Calculated properties

The (001) surface of rock-salt TiN (space group Fm-3m) (10.5 Å film) was studied in WC (remark: doubtful: it includes the strain energy of another functional's geometry), where its surface energy equals 1.49 J/m2.
Within r²SCAN, a freestanding sheet of monoclinic SnTiS4 (space group P2/m) (4-layer) is found to have a work function of 6.49 eV.
Within GGA-PBE, neutral V_Ge (site 5 of 6) in monoclinic SiGe (space group Cm) (calculated in a cell of 36 atoms) is found to have a mean outward shift of the defect site's first shell of neighbours of -0.271 Å and a largest shift of a host atom of 0.414 Å.
Within GGA-PBEsol, a (001) slab of NaCl-type SnAs (14.3 Å thick) (remark: doubtful) is found to have a density of states within about 0.2 eV of the Fermi level of 0.409 states/eV per atom.
Within HSE06@PBE, a (110) slab of orthorhombic Si2N2O (space group Cmc2_1) (14.2 Å thick) is found to have a calculated smallest direct gap of 5.370 eV.
Within LDA, Mg_In in monoclinic Al3InPAs3 (space group Cm) (site fraction 1/4) (remark: doubtful: it includes the strain energy of another functional's geometry) is found to have a substitution energy of 0.32 eV.
A (11-20) slab of trigonal Ga3SbAs2 (space group P3m1) (4.2 Å thick) was studied in GGA-PBE, where its electron affinity equals 3.80 eV.
A freestanding sheet of TiCdBr6 was studied in AM05, where its energy of formation equals -1.15 eV/atom.
Within GGA-PBE, Al substituting for Si (next to 6 Li, 1 Si and 3 Zn) in Li2ZnSi3 (space group Cm) (1 in 12) is found to have a density of states within about 0.4 eV of the Fermi level of 0.197 states/eV per atom.
A (010) slab of monoclinic AgAu3 (space group C2/m) (7.2 Å thick) was studied in GGA-PBEsol, where its density of states within about 0.2 eV of the Fermi level equals 0.301 states/eV per atom.
A film, in (10-10) orientation, of CV2 (~10 Å thick, outermost V replaced by Ta) was studied in GGA-PBE, where its work function equals 3.72 eV.
Within GGA-PBEsol, a (0001) slab of hcp Li (10.0 Å thick) is found to have a work function of 3.39 eV. Experimentally, Li (phase not stated) has a work function of 2.9 eV (polycrystal, not well substantiated, field emission).
Cs2Pb2Sn2O7 (space group P-3) was studied in GGA-PBEsol, where its energy of formation equals -1.48 eV/atom.
trigonal Sn2Pb2RbCsO7 (space group P3) was studied in MACE-MPA-0 (machine-learned potential), where its energy of formation equals -1.57 eV/atom.
rhombohedral Ga2In3P4As (space group R3m) was studied in SevenNet-l3i5 (machine-learned potential), where its bulk modulus equals 60 GPa.
Within GGA-PBEsol, the (11-20) surface of wurtzite InN (space group P63mc) (5.3 Å film) is found to have a calculated band gap of 0.35 eV. As measured, bulk InN (wurtzite, P63mc) has a band gap of 0.7 eV (298 K, approximate).
Within LDA, a (110) slab of rocksalt NaBr (space group Fm-3m) (8.4 Å thick) is found to have an electron affinity of 2.57 eV. In experiments on NaBr (Fm-3m), the electron affinity is 0.4 eV (experimental parameter quoted from the review by Poole et al.).
Neutral V_S (site 2 of 6) in trigonal Zn5CdS6 (space group P3m1) (48-atom simulation cell, with respect to the elemental phases) was studied in PBE+D3(BJ) (remark: doubtful: it includes the strain energy of another functional's geometry), where its defect formation energy equals 3.70 eV.
Within GGA-PBE, neutral V_P in CuPt-ordered Ga2PAs (28-atom simulation cell, with respect to the elemental phases) is found to have a defect formation energy of 3.40 eV.
Neutral Ga_i in trigonal Ga2AsSb (space group P3m1) (calculated in a cell of 36 atoms) was studied in AM05, where its density of states within about 0.4 eV of the Fermi level equals 0.186 states/eV per atom.
Within Stillinger-Weber (force field), orthorhombic Cd4S3Te (space group Pmm2) is found to have an elastic Debye temperature of 281.0 K.
A (110) film of GaN (about 10 Å thick) was studied in r2SCAN+D3(BJ), where its ionization energy equals 5.94 eV.
Within GGA-PBE, a (0001) slab of D019 GaFe3 (6.2 Å thick) (remark: doubtful: it includes the strain energy of another functional's geometry) is found to have a surface energy of 2.14 J/m2.
AlGa3Sb4 (space group P-43m) was studied in GGA-PBEsol, where its transverse speed of sound in a polycrystal equals 2.420 km/s and its elastic Debye temperature equals 261.4 K.